Calculated properties

## Ba2AuN (space group P63/mmc)
DFT (r2SCAN) results
calculated density: 7.12 g/cm³
cohesive energy per atom: 3.75 eV per atom

## Bi<sub>2</sub>InNaK<sub>2</sub> (space group Ibam)
r²SCAN+rVV10 results
G-modulus: 10 GPa
Young's modulus: 26 GPa

## La4MgO4Te3 (space group R-3m)
hybrid DFT (HSE06) results
computed minimum vertical gap between the valence and conduction bands: 2.06 eV

## CeSeSI<sub>2</sub> (space group C2/m)
r²SCAN+rVV10 results
formation energy per atom: -1.25 eV per atom

## TiZrLi<sub>4</sub>O<sub>6</sub> (space group P2/c)
DFT (r2SCAN) results
computed band gap E<sub>g</sub>: 3.22 eV

## selenium disulfide (SeS<sub>2</sub>) (space group C2)
DFT (r2SCAN) results
formation energy per atom: 0.05 eV per atom

## Cs2Sn2S5 (space group R3)
r²SCAN+rVV10 results
magnetization M: 0.00 μ_B/atom

## CaCo2BeB2 (space group Cmmm)
DFT (r2SCAN) results
highest magnetic moment on any atom: 0.70 Bohr magnetons
spontaneous magnetization: 0.00 T
abs(P(E<sub>F</sub>)): 0.0 %
FM stabilisation energy against the most favourable competing order: -18.3 meV per magnetic atom

## Rh<sub>2</sub>AlFeO<sub>6</sub> (space group P-6m2)
PBE+U results
formation energy per atom: -1.69 eV per atom

## Ni<sub>2</sub>NaKO<sub>4</sub> (space group C2/m), pH: 13
a Pourbaix diagram (r²SCAN+U, with tabulated energies of ions and oxides) results
Pourbaix decomposition energy at pH 13 and 1.23 V: 0.28 eV per atom
atomic fraction lost to dissolution or gas evolution at pH 13 and 1.23 V (excluding O and H): 50 %
volume ratio of oxygen-containing solid products to the parent phase at pH 13 and 1.23 V: 0.7

## Ru<sub>2</sub>CuRbO<sub>6</sub> (space group Cmcm)
r²SCAN+rVV10 results
volume per atom: 15.1 Å³/atom

## Au<sub>7</sub>La<sub>2</sub>Sb<sub>3</sub> (space group C2/m), non-spin-polarized
DFT (r2SCAN) results
G-modulus: 22 GPa
Young's modulus: 61 GPa